Computed values

## wurtzite CdS [P63mc]
r²SCAN and r²SCAN+rVV10 results
ε(0): 8.7
measured: static permittivity 9.53 (single crystal, SAW substrate)

## Fe1 La3 O6 [Cmc2₁, #36]
r²SCAN+U and HSE06 results
ε(0): 17.2

## 2H-gallium antimonide
r²SCAN and r²SCAN+rVV10 results
ε(0): 15.0
measured: GaSb (phase not stated): static permittivity 15.69 (at photon energy equal to exciton binding energy)

## P2 Se6 Ti1 [R3, #146]
r²SCAN and r²SCAN+rVV10 results
ε(0): 12.4

## Ba3 La1 O6 Rh1 [R3̄c, #167]
r2SCAN results
ε(0): 17.2

## LuWO4Cl [P-1]
r2SCAN results
ε(0): 8.4

## In2 S2 Se2 Zn1 [P1, #1]
r²SCAN and r²SCAN+rVV10 results
ε(0): 9.6

## SrCa2Se3 [P-3m1]
r²SCAN and r²SCAN+rVV10 results
ε(0): 10.6

## delafossite silver aluminate [R3̄m, #166]
r2SCAN results
ε(0): 10.0

## As1 Be1 Ge1 P1 [Cc, #9]
r2SCAN results
ε(0): 11.5

## spinel manganese chromite
PBEsol+U results
ε(0): 10.3

## Mg14 Mn1 O16 V1 [P4/mmm, #123]
r²SCAN+U and HSE06 results
ε(0): 10.3

## Er1 Na1 O2 [C2/c, #15]
r2SCAN results
ε(0): 14.6

## LaCuSe2 [P21/c]
r2SCAN results
ε(0): 19.1

## C6H12K2MnN8O16 [P-1]
r²SCAN+U+rVV10 and HSE06 results
ε(0): 5.2

## LuN [Fm-3m]
r2SCAN results
ε(0): 70.2

## C10H26O6P2Sn [P-1]
r²SCAN and r²SCAN+rVV10 results
ε(0): 3.6

## T′-samarium cuprate
r²SCAN and HSE06 results
ε(0): 16.6
measured: static permittivity 19.5 (single crystal, in the basal plane, 300 K, infrared reflectance)

## cubic perovskite cesium calcium bromide [Pm3̄m, #221]
r²SCAN and r²SCAN+rVV10 results
ε(0): 9.2

## Co2 Mn1 Se4 [Fd3̄m, #227]
r²SCAN and HSE06 results
ε(0): 12.3

## alpha-silver(II) fluoride
r²SCAN and HSE06 results
ε(0): 7.6

## half-Heusler YPdSb [F-43m]
r2SCAN results
ε(0): 18.0

## ordered Sn₀.₅Ge₀.₅Se [Pmc2₁, #26]
r²SCAN and r²SCAN+rVV10 results
ε(0): 27.3

## C₁₂H₁₄CuN₄O₅ [C2, #5]
r²SCAN+rVV10 and HSE06 results
ε(0): 3.9

## Lu5 O12 Ru2 [C2/m, #12]
r²SCAN and PBEsol+U results
ε(0): 18.3

## F4 Mg1 Mn1 [C2/c, #15]
r²SCAN+U and HSE06 results
ε(0): 8.2

## Ba1 S3 Te1 [Pna2₁, #33]
r²SCAN and r²SCAN+rVV10 results
ε(0): 12.5

## sodium aluminum hydride [I4₁/a, #88]
r2SCAN results
ε(0): 8.5

## Ag2 S1 Se2 Te1 [Cc, #9]
r²SCAN and r²SCAN+rVV10 results
ε(0): 21.1

## Mg1 P1 [P4₂/mnm, #136]
r2SCAN results
ε(0): 9.5

## Gd1 K1 S2 [R3̄m, #166]
r²SCAN+rVV10 and HSE06 results
ε(0): 11.1

## Cl5 In2 Pr1 [Pnma, #62]
r²SCAN and r²SCAN+rVV10 results
ε(0): 27.7